Calculated properties

BeHgZnSe<sub>3</sub> (space group Imm2)
functional: HSE12s
theoretical electronic band gap: 1.75 eV

double perovskite Ba2ScNbO6 (space group Fm-3m), at 8 GPa
functional: r2SCAN meta-GGA
lattice constant a: 8.122 Å
mass density: 6.304 g/cm³
average nearest-neighbor distance ⟨d<sub>NN</sub>⟩: 2.167 Å
shortest Sc–neighbor distance in the first coordination shell: 2.083 Å
longest Sc–X distance (X = first-shell neighbor): 2.083 Å
(V − V<sub>0</sub>)/V<sub>0</sub>: -4.399 %
experimental value: Ba2ScNbO6 (Fm-3m) at ambient pressure: a = 8.234 Å (X-ray powder diffraction)

In4S4TeSe (space group Imm2), +3% shear strain between [010] and [001]
functional: HSE06 hybrid DFT
theoretical smallest direct gap: 2.464 eV

TiAgZnSn (space group P4mm)
functional: HSE06 hybrid DFT
atomic volume: 18.1 Å3/atom